According to PBEsol, Sc2InAlN4 (R3m) (+0.5% biaxial strain in the (0001) plane) has a volume of 10.9 Å³ per atom.
At the MACE-MPA-0 (machine-learned potential) level, NbMo₇N₈ (P3m1) shows a volume of 10.1 Å³ per atom.
At the GFN1-xTB (tight binding) level, Ga6PAs5 (P3m1) (-1.2% biaxial strain in the (10-10) plane) shows a volume of 23.4 Å³ per atom.
Experimentally, unstrained SiBr4 (P21/c) has a volume of 33.91 Å³/atom (147 K, diffraction). According to r2SCAN+D3(BJ), β-SiBr₄ (ε_biax = +1.5% in the (100) plane) has a volume of 34.2 Å³ per atom.